Simulation summary

* CSi3 [P3m1, trigonal]: DFT-LDA (remark: without LO-TO splitting) highest phonon wavenumber at q = 0 (without LO–TO splitting) 720 cm-1
* delta-WN [P-6m2, hexagonal], [1-100] axis strained uniaxially by +2.4%: DFT (PBE) (remark: without LO-TO splitting) highest phonon wavenumber at q = 0 (without LO–TO splitting) 457 cm-1
* ordered Mg0.5Zn0.5 [P-6m2, hexagonal], under biaxial strain of -0.75% in the (0001) plane: PET-MAD-S 1.6 (machine-learned potential) (remark: without LO-TO splitting) highest phonon wavenumber at q = 0 (without LO–TO splitting) 261 cm-1
* ordered Zr0.5Ti0.5Ge [P4/mmm, tetragonal]: DFT (PBE) (remark: without LO-TO splitting) highest phonon wavenumber at q = 0 (without LO–TO splitting) 270 cm-1
* Ba2SnPbO6 [P4/mmm]: MACE-MPA-0 (machine-learned potential) (remark: without LO-TO splitting) highest phonon wavenumber at q = 0 (without LO–TO splitting) 636 cm-1
* Al3BSb2As2 [Pmm2, orthorhombic]: DFT-LDA (remark: without LO-TO splitting) highest phonon wavenumber at q = 0 (without LO–TO splitting) 542 cm-1
* BaSrSnTiO6 [Pmm2]: DFT-LDA (remark: without LO-TO splitting) highest phonon wavenumber at q = 0 (without LO–TO splitting) 787 cm-1
* lithium chloride LiCl [P6_3mc, hexagonal]: DFT (PBE) (remark: without LO-TO splitting) highest phonon wavenumber at q = 0 (without LO–TO splitting) 357 cm-1; vs lab value: LiCl (Fm-3m): highest zone-centre phonon = 201 cm⁻¹ (film, far-infrared transmission)
* Rh-Ni compound Rh5Ni [P-6m2, hexagonal]: PET-OMat-S (machine-learned potential) (remark: without LO-TO splitting) highest phonon wavenumber at q = 0 (without LO–TO splitting) 252 cm-1
* tin silicide Sn2Si [P3m1, trigonal]: PET-OMat-S (machine-learned potential) (remark: without LO-TO splitting) highest phonon wavenumber at q = 0 (without LO–TO splitting) 320 cm-1
* MnZn [Pm-3m]: PET-OMat-S (machine-learned potential) (remark: without LO-TO splitting) highest phonon wavenumber at q = 0 (without LO–TO splitting) 225 cm-1
* silver gold oxide AgAuO [P4/mmm, tetragonal]: r2SCAN meta-GGA (remark: without LO-TO splitting) highest phonon wavenumber at q = 0 (without LO–TO splitting) 451 cm-1
* In6PN5 [P31m, trigonal]: GFN1-xTB (tight binding) (remark: without LO-TO splitting) highest phonon wavenumber at q = 0 (without LO–TO splitting) 429 cm-1
* vanadium tungsten silicide VWSi2 [Pmmm, orthorhombic]: DFT (PBE) (remark: without LO-TO splitting) highest phonon wavenumber at q = 0 (without LO–TO splitting) 405 cm-1
* hexagonal close-packed Ag: CHGNet 0.3.0 (machine-learned potential) (remark: without LO-TO splitting) highest phonon wavenumber at q = 0 (without LO–TO splitting) 122 cm-1
* hafnium vanadium niobium nitride Hf2VNb3N6 [P3m1, trigonal]: MACE-MPA-0 (machine-learned potential) (remark: without LO-TO splitting) highest phonon wavenumber at q = 0 (without LO–TO splitting) 513 cm-1
* indium oxide In2O3 [R3m, rhombohedral]: DFT (PBE) (remark: without LO-TO splitting) highest phonon wavenumber at q = 0 (without LO–TO splitting) 571 cm-1; vs lab value: In2O3 (cubic bixbyite, Ia-3): highest zone-centre phonon = 636.2 cm⁻¹ (single crystal, 10 K, Raman spectroscopy)
* MoSTe, isolated sheet, isotropic in-plane strain of -1.5%: DFT-LDA (remark: without LO-TO splitting) highest phonon wavenumber at q = 0 (without LO–TO splitting) 428 cm-1
* Cu-Al compound Cu2Al3 [P-3m1, trigonal]: r2SCAN meta-GGA (remark: without LO-TO splitting) highest phonon wavenumber at q = 0 (without LO–TO splitting) 360 cm-1
* zinc-blende ZnS [F-43m], +0.8% uniaxial strain along [111]: DFT (PBEsol) (remark: without LO-TO splitting) highest phonon wavenumber at q = 0 (without LO–TO splitting) 279 cm-1; vs lab value: unstrained ZnS (F-43m): highest zone-centre phonon = 277 cm⁻¹ (Raman scattering at room temperature)
* chalcopyrite ZnSnAs2, under 6 GPa pressure: PET-OMat-S (machine-learned potential) (remark: without LO-TO splitting) highest phonon wavenumber at q = 0 (without LO–TO splitting) 265 cm-1
* ordered ZnSe0.5Te0.5 [P3m1, trigonal], -1.5% (11-20) biaxial strain, out-of-plane dimension fixed: PBE+D3 (remark: without LO-TO splitting) highest phonon wavenumber at q = 0 (without LO–TO splitting) 237 cm-1
* HfSiO4 [F-43m, cubic], [111] axis strained uniaxially by -3.6%: DFT (PBEsol) (remark: without LO-TO splitting) highest phonon wavenumber at q = 0 (without LO–TO splitting) 1087 cm-1; vs lab value: unstrained HfSiO4 (I41/amd): highest zone-centre phonon = 1022 cm⁻¹ (powder, Raman spectroscopy)
* copper aluminum oxide CuAlO2 [R-3m, rhombohedral]: DFT (PBEsol) (remark: without LO-TO splitting) highest phonon wavenumber at q = 0 (without LO–TO splitting) 608 cm-1; vs lab value: highest zone-centre phonon = 767.2 cm⁻¹ (rhombohedral delafossite, Raman spectroscopy)
* SrPbZrTiO6 [Pmm2, orthorhombic]: MACE-MPA-0 (machine-learned potential) (remark: without LO-TO splitting) highest phonon wavenumber at q = 0 (without LO–TO splitting) 736 cm-1
* Al3P2As [I-4m2, tetragonal]: MACE-MPA-0 (machine-learned potential) (remark: without LO-TO splitting) highest phonon wavenumber at q = 0 (without LO–TO splitting) 428 cm-1
* indium telluride InTe [Fm-3m, cubic]: DFT (PBEsol) (remark: without LO-TO splitting) highest phonon wavenumber at q = 0 (without LO–TO splitting) 89 cm-1
* ordered NbW0.5Mo0.5 [P2/m, monoclinic]: DFT-LDA (remark: without LO-TO splitting) highest phonon wavenumber at q = 0 (without LO–TO splitting) 268 cm-1
* Ta-W compound TaW2 [Fmmm, orthorhombic], +2.4% (001) biaxial strain, out-of-plane dimension fixed: EAM (force field) (remark: without LO-TO splitting) highest phonon wavenumber at q = 0 (without LO–TO splitting) 188 cm-1
* ordered K0.5Li0.5BiO3 [R32, rhombohedral]: MACE-MPA-0 (machine-learned potential) (remark: without LO-TO splitting) highest phonon wavenumber at q = 0 (without LO–TO splitting) 644 cm-1
* lead fluoride PbF2 [Fm-3m, cubic]: WC (remark: without LO-TO splitting) highest phonon wavenumber at q = 0 (without LO–TO splitting) 251 cm-1; vs lab value: highest zone-centre phonon = 257 cm⁻¹ (300 K, Raman scattering)
* Rh2S3 [R-3c], at 6 GPa: vdW-DF (remark: without LO-TO splitting) highest phonon wavenumber at q = 0 (without LO–TO splitting) 424 cm-1